DFT results

Crystal & Space group & Theory & Atomic volume [Å³/atom] & measured \\
\hline
monoclinic HfNa2GeO5 & P21/c & r²SCAN+rVV10 & 12.9 & - \\
orthorhombic Mo4Ti12N15 & Fmm2 & DFT-r2SCAN & 9.8 & - \\
monoclinic MgTlB5O10 & P21/c & DFT-r2SCAN & 9.0 & - \\
hexagonal Ga3Ti5 & P63/mcm & DFT-r2SCAN & 16.4 & volume = 16.55 Å³/atom (diffraction) \\
CsK3Lu4Hf4O16 & P-1 & DFT-r2SCAN & 18.1 & - \\
hexagonal BiBa2LiSe & P63/mmc & DFT-r2SCAN & 34.8 & - \\
monoclinic ReBeON2H & Pm & r²SCAN+rVV10 & 8.2 & - \\
tetragonal ScCuBaRaO3Te & P4/nmm & r²SCAN+rVV10 & 19.5 & - \\
hexagonal Tl2Si4O9 & P63/m & r²SCAN+rVV10 & 12.3 & - \\
Ca2WTeO8 & I-4 & DFT-r2SCAN & 13.1 & - \\
sinoite (Si2ON2) & - & DFT-PBEsol & 12.0 & volume = 11.81 Å³/atom (diffraction) \\
trigonal ZrZnSe3 & P-3m1 & DFT-r2SCAN & 25.9 & - \\